First-principles data

formula  symmetry  case  functional  remark  result  experimental value
K2VI5Br  I4mm  -  HSE06  -  formation energy -1.16 eV/atom  -
C6H5NO3  P21/m  at 1 GPa  rVV10  -  volume 9.1 Å³/atom  C6H5NO3 (P21/m) at ambient pressure: volume = 9.91 Å³/atom (125 K, diffraction)
tetragonal MnLi₂SiTe₄  I4̄2m  using the MgLi₂SiTe₄ cell parameters  r²SCANh  -  largest spin moment on one atom 4.443 μB  -
In₃GaTe₄  -  free-standing 2D crystal  PBEsol  doubtful  ionization potential 5.46 eV  -
triclinic CuWO₄  -  -  optPBE-vdW  -  magnetic moment 0.17 μB/atom  -
tetragonal NaCdAsO₄  I4̄  -  HSEsol  -  theoretical smallest direct gap 4.420 eV; hole mass (harmonic mean over directions) 4.658 m_e  -
C4Br4S3  P-1  -  r²SCAN+D3(BJ)  without LO-TO splitting  highest zone-center phonon 1410 cm-1  -
orthorhombic MnAl₆  -  -  HSE06  -  theoretical band gap 0.00 eV  band gap = 0 eV (metallic, no gap)
hexagonal W₂Fe₃Si  P6₃/mmc  ↑↑ spin arrangement  r2SCAN  -  largest spin moment on one atom 2.494 μB  -
monoclinic PbGe₇SeTe₇  Cm  -1.5% uniaxial deformation along [100]  SevenNet-0 (machine-learned potential)  -  energy relative to the unstrained cell 0.331 meV/atom; uniaxial stress, positive in tension -0.255 GPa  -
MnCoCu2Te4  P-42m  -  HSE06  -  theoretical band gap 0.00 eV  -
rhombohedral Pb₃GeS₃Se  R3m  -  r2SCAN  -  formation energy -0.51 eV/atom  -
MnBr2  C2/m  -  r²SCAN+rVV10  -  shear modulus (Hill average) 11.76 GPa; Young's modulus (Hill average) 30.00 GPa; largest spin moment on one atom 4.593 μB; Poisson's ratio (Hill average) 0.276  MnBr2 (trigonal, P-3m1): ordered moment = 5 μB (for Mn, 1.35 K)
rock-salt YN  Fm-3m  +0.8% biaxial strain in the (110) plane  HSE06  -  theoretical smallest direct gap 1.544 eV; energy relative to the unstrained cell 2.151 meV/atom; mean in-plane stress, positive in tension 3.080 GPa  unstrained YN (Fm-3m): smallest direct gap = 1.45 eV (powder, optical absorption edge)
tetragonal MnAg₅Al  P4/mmm  -  HSE12  -  theoretical band gap 0.00 eV  -
orthorhombic Ga₅PAs₄  Imm2  biaxial ε∥ = +3%, (001) plane  r2SCAN  -  longest distance from P to its first shell of neighbours 2.425 Å; strain normal to the (001) plane -2.627 %  -